ScInAlN3 (P3m1) by LDA -> elastic constant C33 459.1 GPa, elastic constant C44 119.2 GPa, Poisson's ratio (Hill average) 0.252, longitudinal speed of sound in a polycrystal 8.197 km/s, transverse speed of sound in a polycrystal 4.721 km/s, elastic Debye temperature 713.4 K
Hf<sub>2</sub>LaKS<sub>6</sub> (P4/mmm, No. 123) by revPBE (remark: doubtful: the cell is unstable against strain in DFT) -> shear modulus (Hill average) 32.91 GPa, Young's modulus (Hill average) 85.70 GPa, elastic constant C11 137.0 GPa, elastic constant C12 31.46 GPa, elastic constant C13 38.97 GPa, elastic constant C33 158.6 GPa
InScY<sub>2</sub>N<sub>4</sub> (I-4m2, No. 119) by GGA-PBEsol -> lowest optical phonon at the zone centre (negative if imaginary) 56.91 cm⁻¹
PtPd<sub>4</sub>Fe<sub>3</sub> (I4/mmm, No. 139) by RPBE -> net moment 1.36 μB/atom
CuInW2O8 (C2/c), -1.2% biaxial strain in the (100) plane by GGA-PBEsol -> longest distance from In to its first shell of neighbours 2.228 Å, strain normal to the (100) plane 1.253 %
TiO<sub>2</sub> (P4<sub>2</sub>/nmc, No. 137) by PET-OMat-S (machine-learned potential) -> volume 10.2 Å³/atom; vs experiment: TiO2 (P42/mnm): volume = 10.41 Å³/atom (diffraction)
GeSb<sub>2</sub>Te<sub>4</sub>, sheet by GGA-PBE -> lattice constant a 4.257 Å, mean distance to the nearest neighbour 2.983 Å, height between the outermost atoms 11.13 Å, shortest distance from Ge to its first shell of neighbours 2.833 Å, longest distance from Ge to its first shell of neighbours 2.833 Å
LiCu<sub>2</sub>Lu (Fm-3m, No. 225) by PET-OMAD-S (machine-learned potential) (remark: without LO-TO splitting) -> top optical phonon 328 cm-1
AlGa<sub>3</sub>In<sub>2</sub>As<sub>6</sub> (P3m1, No. 156) by SevenNet-l3i5 (machine-learned potential) -> elastic constant C44 24.56 GPa, Poisson's ratio (Hill average) 0.289, Vickers hardness (empirical estimate) 4.112 GPa, longitudinal speed of sound in a polycrystal 4.316 km/s, transverse speed of sound in a polycrystal 2.352 km/s, elastic Debye temperature 264.6 K
ScLa<sub>5</sub>O<sub>9</sub> (P3m1, No. 156) by GGA-PBE -> mean electron mass 1.77 m_e
ZnGeN<sub>2</sub> (P-6m2, No. 187), P = 1.5 GPa by PBE+D3(BJ) -> lattice constant a 3.245 Å, lattice constant c 5.554 Å, density 5.444 g/cm³, mean distance to the nearest neighbour 1.873 Å, shortest distance from N to its first shell of neighbours 1.873 Å, longest distance from N to its first shell of neighbours 1.873 Å
chalcopyrite SnZnAs<sub>2</sub> (I-42d, No. 122) by PET-OMAD-S (machine-learned potential) -> elastic constant C44 38.88 GPa, Poisson's ratio (Hill average) 0.286, longitudinal speed of sound in a polycrystal 4.186 km/s, transverse speed of sound in a polycrystal 2.293 km/s, elastic Debye temperature 260.1 K; vs experiment: transverse speed of sound = 2.49 km/s, Debye temperature = 271 K (from data near 4 K, thermal conductivity)
MoWTa<sub>2</sub>S<sub>8</sub> (Pmm2, No. 25), biaxial ε<sub>∥</sub> = -2%, (010) plane by LDA -> density of states within about 0.4 eV of the Fermi level 0.405 states/eV per atom
W<sub>3</sub>Ti<sub>5</sub>C<sub>4</sub> (R3m, No. 160), biaxial ε<sub>∥</sub> = +0.5%, (0001) plane by GGA-PBEsol -> lattice constant a 3.029 Å, lattice constant c 57.29 Å, density 9.181 g/cm³, mean distance to the nearest neighbour 2.096 Å, shortest distance from Ti to its first shell of neighbours 2.071 Å, longest distance from Ti to its first shell of neighbours 2.107 Å
wurtzite GaSb by GGA-PBEsol -> lowest optical phonon at the zone centre (negative if imaginary) 35.00 cm⁻¹
Hf<sub>2</sub>PbBaO<sub>6</sub> (P4/mmm, No. 123), biaxial ε<sub>∥</sub> = -0.8%, (001) plane by HSE06@PBE (remark: doubtful: the step to a band edge, which was taken from another method's bands, may not hold here) -> calculated band gap 4.91 eV